Simulation summary

ZnSnAs2 (space group R3m); PBEsol+D3(BJ); V/N 24.1 Å3/atom; vs observed: ZnSnAs2 (I-42d): volume 25.04 Å³/atom (diffraction)
orthorhombic NiPtCoFe (space group #47), uniaxially strained by +0.8% along [001]; PET-OMat-S (machine-learned potential); E_strained − E_unstrained 0.497 meV per atom; uniaxial stress (+ tensile, − compressive) 1.597 GPa
MgZrO3 (space group I4/mcm); DFT-PBE; V/N 12.6 Å3/atom
rhombohedral VTiC2 (space group #166), +2% biaxial (11-20) strain at constant perpendicular cell length; GFN1-xTB (tight binding); E_strained − E_unstrained 12.66 meV per atom; average of the two in-plane principal stresses (tension taken as positive) 10.30 GPa
cubic ThC12 (space group #225), at the lattice parameters of ThB12; DFT-r2SCAN; D(E) averaged from about 0.4 eV below to about 0.4 eV above E_F 0.314 states/eV per atom
cubic lead hafnate (space group #221); PW91; bulk modulus K 167 GPa; vs observed: PbHfO3 (orthorhombic perovskite, Pbam): bulk modulus 142 GPa
monoclinic Pt4MoW6Nb (space group #6); DFT-PBEsol; D(E) averaged from about 0.4 eV below to about 0.4 eV above E_F 0.706 states/eV per atom
MoSeTe (space group R3m); DFT-r2SCAN; theoretical bandgap energy 0.66 eV
orthorhombic AgIrCo2 (space group #25); MACE-MPA-0 (machine-learned potential); formation enthalpy 0.36 eV per atom
zinc-blende SiGe (space group #216); rVV10 (remark: doubtful: it includes the strain energy of another functional's geometry); energy relative to the I-4m2 phase -383.5 meV per atom
CrNbS4 (space group P-6m2), +1.2% biaxial strain in the (0001) plane; r²SCAN+rVV10 (remark: doubtful); D(E) averaged from about 0.2 eV below to about 0.2 eV above E_F 0.496 states/eV per atom; E_strained − E_unstrained 4.048 meV per atom; average of the two in-plane principal stresses (tension taken as positive) 2.897 GPa
Hg2PCl (space group R3m); DFT-PBE (remark: doubtful: it includes the strain energy of another functional's geometry); formation enthalpy -0.16 eV per atom
rhombohedral InBi2SbS6 (space group #160); PBE+D3(BJ); density 5.830 g/cm³; average distance from each atom to its closest neighbor 2.703 angstrom; unit-cell parameter a 3.928 angstrom; unit-cell parameter c 54.16 angstrom; average first-shell bond length around the S site 2.784 angstrom
pyrite-type nickel diarsenide (space group #205); DFT (LDA); V/N 15.1 Å3/atom; vs observed: volume 16.01 Å³/atom (diffraction)
trigonal copper indium telluride (CuInTe2) (space group #156); DFT-r2SCAN; V/N 30.2 Å3/atom; vs observed: CuInTe2 (I-42d): volume 29.33 Å³/atom (diffraction)
C (space group R-3m), +0.5% uniaxial strain along [11-20]; DFT (LDA); V/N 8.7 Å3/atom; vs observed: unstrained C (Fd-3m): volume 5.67 Å³/atom (diffraction)
KYAu10 (space group P6/mmm); PET-OMAD-S (machine-learned potential); shear modulus (VRH average) 32.18 GPa; Young's modulus (Voigt–Reuss–Hill average) 88.47 GPa; elastic stiffness coefficient c11 159.1 GPa; elastic stiffness coefficient c12 85.76 GPa; elastic stiffness coefficient c13 94.24 GPa; elastic stiffness coefficient c33 201.9 GPa
hexagonal MnAg6O4 (space group #186); DFT-PBE (remark: doubtful: it includes the strain energy of another functional's geometry); formation enthalpy -0.30 eV per atom
rhombohedral Al2In2P3As (space group #160); optB88-vdW (remark: doubtful: it includes the strain energy of another functional's geometry); formation enthalpy -0.43 eV per atom
rhombohedral InSbSe2Te (space group #160), at the lattice parameters of BiSbSe2Te; HSEsol; theoretical bandgap energy 0.75 eV
trigonal GaYN2 (space group #156); GW (G0W0 from PBE); theoretical direct band gap 2.034 eV
boron nitride (BN), atomically thin sheet, uniaxially strained by +2.4% along a shortest lattice vector; DFT-r2SCAN; electron affinity χ 0.82 eV
monoclinic NiIrGeSi (space group #6); PET-OMat-S (machine-learned potential) (remark: without LO-TO splitting); highest Γ-point phonon frequency 412 cm^-1
hexagonal Ru2Ba (space group #191); PET-OMat-S (machine-learned potential); formation enthalpy 0.44 eV per atom
HfZrO4 (space group P21/m), +1.6% biaxial strain in the (001) plane, other dimensions held; DFT-PBEsol (remark: doubtful); direction-averaged hole mass m_h (harmonic mean) 1.226 m_e
hexagonal AlGaCO (space group #186); DFT-PBEsol; bulk modulus K 183 GPa
BaSrNiBiO6 (space group F-43m); DFT-r2SCAN; theoretical bandgap energy 0.00 eV
zinc-blende CuCl (space group F-43m), +2% uniaxial strain along [001], other dimensions held; GFN1-xTB (tight binding); lowest zone-centre optic mode frequency (negative when imaginary) 210.5 cm^-1
GeSc2Se4, atomically thin sheet, -0.75% in-plane biaxial strain; DFT-HSE06 (remark: doubtful); ionization potential (IP) 5.31 eV
orthorhombic Si9C (space group #44); DFT (LDA); D(E) averaged from about 0.2 eV below to about 0.2 eV above E_F 0.039 states/eV per atom
trigonal Mo2W2TaC5 (space group #156), ordered, space group P3m1, 17% unlike pairs; DFT-PBEsol; formation enthalpy -0.24 eV per atom
NiHgZn2 (space group P4/mmm); DFT-PBE; V/N 15.9 Å3/atom